Computed values

Q: What does r²SCAN+rVV10 give for BiNi2Te2 (P63/mmc)?
A: The enthalpy of formation is -0.18 eV per atom.

Task: estimate the r²SCAN result for a neutral missing iron atom (VFe) in tetragonal TaFeIr2 (P4/mmm, tetragonal) (Fe-rich chemical potentials).
Answer: defect formation energy 2.21 eV

Q: What does HSE give for tetragonal ordered GaSb0.5P0.5 (P-4m2, tetragonal)?
A: The theoretical electronic band gap is 0.82 eV.

Q: What does r²SCAN give for orthorhombic BaPd2Zn2 (Fddd, orthorhombic)?
A: The shear modulus of elasticity is 10 GPa and the modulus of elasticity in tension is 28 GPa.

Task: estimate the r²SCAN result for orthorhombic Nd3B2N4 (Immm, orthorhombic).
Answer: bulk modulus K 157 GPa

Q: What does r²SCAN+rVV10 give for Nb5Sb4 (I4/m)?
A: The total magnetic moment per atom is 0.00 μ_B/atom.

Q: What does GGA-PBEsol give for monoclinic Mn16Rh15GaSi16 (Cm, monoclinic)?
A: The maximum magnetic moment on an individual atom is 3.18 μ_B, the magnetization is 0.93 T, the magnitude of the spin polarisation P at the Fermi energy is 31 % and the FM stabilisation energy against the most favourable competing order is 13 meV per magnetic atom.

Q: What does r²SCAN+D3, under hydrostatic pressure give for rhombohedral TeS2 (R-3m, rhombohedral)?
A: The bulk modulus B under hydrostatic conditions is 26 GPa.

Task: estimate the r²SCAN+rVV10 result for tetragonal Nb5Si2As (I4/mcm, tetragonal).
Answer: total magnetic moment per atom 0.00 μ_B/atom

Task: estimate the r²SCAN result for Lu2ZrO5 (C2/c).
Answer: shear modulus of elasticity 67 GPa and modulus of elasticity in tension 178 GPa

Task: estimate the r²SCAN+D4 result for gray As (R-3m, rhombohedral).
Answer: bulk modulus K 40 GPa
Experiment gives it a bulk modulus of 41.2 GPa (single crystal, single-crystal X-ray diffraction in helium at room temperature).

Q: What does an optimally tuned hybrid (PBE-based) give for monoclinic Ca2Ti3O8 (C2/m, monoclinic)?
A: The offset of the lowest direct gap above the band gap, calculated with the optimally tuned hybrid is 0.22 eV, the tuned percentage of short-range HF exchange is 23.6 % and the quadratic spread of the Wannier function used to tune the functional is 1.12 Å².

Task: estimate the r²SCAN result for a (101) slab of L10 FePt (remark: on (101), S next to Fe, H to Fe and Pt).
Answer: E_FS(H2S dissociation, adjacent fragments, r²SCAN) -1.62 eV

Q: What does r²SCAN give for Fe4Al3 (I4/mmm)?
A: The crystal elongation from the Wulff construction is 1, the flatness of the crystal's equilibrium form is 1.29, the fractional area of the dominant set of symmetry-equivalent faces on the Wulff polyhedron is 42 %, the mean surface energy of the equilibrium morphology is 1.701 J m-2 and the formation energy ΔE_f for a 5 nm crystallite is -0.013 eV per atom.

Q: What does r²SCAN+rVV10 give for the (21-31) surface of CsK3 (P63/mmc)?
A: The γ_surf is 0.13 J m-2.

Task: estimate the r²SCAN result for orthorhombic Mn5Fe (Cmmm, orthorhombic).
Answer: shear modulus of elasticity 53 GPa and modulus of elasticity in tension 133 GPa